Simulation summary

At the DFT-PBEsol level, triclinic Al10GaInN10As2 (P1, triclinic) (+3% strain applied along the [100] axis) shows an average DOS within approximately ±0.4 eV of the Fermi level of 0.080 states/eV per atom, an energy difference ΔE with respect to the unstrained lattice of 4.950 meV atom⁻¹ and a uniaxial stress (tension positive) of 4.424 GPa.
According to DFT-r2SCAN, Fr<sub>2</sub>SnH<sub>6</sub> (P-3m1, No. 164) has an average electron effective mass of 0.33 m₀.
According to SCAN+rVV10, TiNb3Co8Al4 (Pm-3m) (remark: doubtful: it includes the strain energy of another functional's geometry) has an E<sub>form</sub> of -0.59 eV/atom.
At the SG4 level, NiZn<sub>2</sub>Cu<sub>5</sub> (Pmmm, No. 47) shows an atomic volume of 11.7 Å³/atom.
At the DFT-PBEsol level, NaPdAu<sub>3</sub>C<sub>6</sub>N<sub>6</sub> (P312, No. 149) (at p = 4 GPa) shows an atomic volume of 14.5 Å³/atom.
At the HSEsol level, Pt<sub>2</sub>Ag<sub>3</sub> (I4/mmm, No. 139) shows an average DOS within approximately ±0.2 eV of the Fermi level of 0.306 states/eV per atom.
According to DFT-HSE06, LaCr<sub>2</sub>AlO<sub>6</sub> (R3, No. 146) (remark: not the ground state) has an atomic volume of 10.7 Å³/atom.
According to DFT-PBEsol, SrRhH<sub>6</sub> (R-3m, No. 166) has a lowest optical-branch frequency at the BZ center (negative for an imaginary mode) of -1267 cm-1.
At the BEEF-vdW level, V2OF5 (C2) shows an average DOS within approximately ±0.2 eV of the Fermi level of 0.628 states/eV per atom, a near-E<sub>F</sub> spin polarization of 100 % and a maximum local spin moment of 1.506 μ_B.
According to DFT (LDA), Cu<sub>2</sub>CdSnSeTe<sub>3</sub> (Cm, No. 8) (-1% [100] uniaxial strain) has a calculated VBM–CBM gap of 0.00 eV.
At the DFT-PBEsol level, Sc<sub>2</sub>Sn<sub>2</sub>O<sub>7</sub> (C2/m, No. 12) shows a calculated VBM–CBM gap of 2.80 eV.
At the DFT-r2SCAN level, Si<sub>3</sub>Ge<sub>6</sub>C (R3m, No. 160) (-2% [0001] uniaxial strain) shows a cell parameter a of 3.839 Å, a c lattice constant of 45.94 Å, a crystallographic density D<sub>x</sub> of 4.521 g/cm^3, a mean nearest-neighbor separation of 2.260 Å, a smallest first-neighbour distance of germanium of 2.287 Å and a longest Ge bond length in the first coordination shell of 2.421 Å.
According to PET-OMAD-S (machine-learned potential), WSiC<sub>2</sub> (P6<sub>3</sub>mc, No. 186) has an E<sub>form</sub> of 0.31 eV/atom.
According to WC, NbMoRuIr (F-43m) (remark: doubtful: the smearing may have much effect on the result) has a magnetization M of 0.00 μB per atom.
In the lab, Sr3Sn2O7 (Cmcm) shows a volume of 14.12 Å³/atom (diffraction). At the DFT-r2SCAN level, Sr<sub>3</sub>Sn<sub>2</sub>O<sub>7</sub> (Cmcm, No. 63) shows an atomic volume of 14.3 Å³/atom.
According to DFT-r2SCAN, Co2Ni9As (P4/mmm) has a magnetization M of 0.78 μB per atom.
According to DFT-r2SCAN, W<sub>2</sub>IrRh<sub>3</sub>Al<sub>2</sub> (Cmmm, No. 65) has an atomic volume of 13.9 Å³/atom.
At the PET-OMAD-S (machine-learned potential) level, Ir2CuAl4 (R-3m) shows a bulk elastic modulus of 157 GPa.
At the PET-OMat-S (machine-learned potential) level, Mo7Co (Im-3m) shows a longitudinal sound speed in the polycrystalline material of 6.056 km s⁻¹, a polycrystalline transverse sound velocity of 3.136 km s⁻¹ and a Debye temperature Θ<sub>D</sub> from the average sound velocity of 421.6 K.
At the LDA+SOC level, γ′-NbCo<sub>3</sub> (+1.6% [001] uniaxial strain) shows a calculated VBM–CBM gap of 0.00 eV.
At the HSE06+D3 level, HfZrPdS<sub>6</sub> (P1, No. 1) ((010) biaxial strain, ε = -1%) shows a calculated VBM–CBM gap of 1.46 eV.
At the DFT-PBEsol level, WRhNi2 (I4/mmm) shows a bulk elastic modulus of 285 GPa.
According to DFT-HSE06, BaRuPtO<sub>6</sub> (P-31c, No. 163) has a maximum local spin moment of 1.723 μ_B.
At the mBEEF level, TiMo<sub>2</sub>Si<sub>3</sub>Ge<sub>3</sub> (C2, No. 5) (+2.4% [010] uniaxial strain) shows an average DOS within approximately ±0.2 eV of the Fermi level of 0.349 states/eV per atom.